Simulation summary

Ba7Ga3O2 in No. 65 by GGA-PBEsol (remark: without LO-TO splitting) → highest Γ-point phonon frequency 264 cm-1
Ta2In2C in No. 166 by PET-OMAD-S (machine-learned potential) (remark: without LO-TO splitting) → highest Γ-point phonon frequency 669 cm-1
Na4IrS4 in No. 12 by GGA-PBEsol (remark: not the ground state; without LO-TO splitting) → highest Γ-point phonon frequency 384 cm-1
Ti3Mo3C4 in No. 156 by PET-OMat-S (machine-learned potential) (remark: without LO-TO splitting) → highest Γ-point phonon frequency 656 cm-1
Mo2GaSi in P63/mmc by PET-OMAD-S (machine-learned potential) (remark: without LO-TO splitting) → highest Γ-point phonon frequency 452 cm-1
InAlPBi in No. 156 by SevenNet-l3i5 (machine-learned potential) (remark: without LO-TO splitting) → highest Γ-point phonon frequency 374 cm-1
Au7Al in Fm-3m by PET-OMat-S (machine-learned potential) (remark: without LO-TO splitting) → highest Γ-point phonon frequency 145 cm-1
Fe2NiPb in No. 123 by PET-OMat-S (machine-learned potential) (remark: without LO-TO splitting) → highest Γ-point phonon frequency 221 cm-1
CdSc2SnO6 in R3 by GGA-PBEsol (remark: without LO-TO splitting) → highest Γ-point phonon frequency 635 cm-1
RbCN in Pmmn by MACE-MPA-0 (machine-learned potential) (remark: without LO-TO splitting) → highest Γ-point phonon frequency 2133 cm-1
C5H12N2S in No. 14 by r²SCAN+D3(BJ) (remark: without LO-TO splitting) → highest Γ-point phonon frequency 3365 cm-1
CBr2Se4 in Pna21 by rVV10 (remark: without LO-TO splitting) → highest Γ-point phonon frequency 831 cm-1
BaCaBiBr in R-3m by SevenNet-0 (machine-learned potential) (remark: without LO-TO splitting) → highest Γ-point phonon frequency 154 cm-1
CBrN in No. 129, at 1 GPa by PET-OMAD-S+D3(BJ) (machine-learned potential) (remark: without LO-TO splitting) → highest Γ-point phonon frequency 2209 cm-1 [experiment: CBrN (Pmmn) at ambient pressure: highest zone-centre phonon = 2190 cm⁻¹ (polycrystal, 78 K, Raman)]
In2Al2PSb3 in No. 99 by PET-OMAD-S (machine-learned potential) (remark: without LO-TO splitting) → highest Γ-point phonon frequency 318 cm-1
CoPdPt6Ni6 in No. 8 by MACE-MPA-0 (machine-learned potential) (remark: without LO-TO splitting) → highest Γ-point phonon frequency 263 cm-1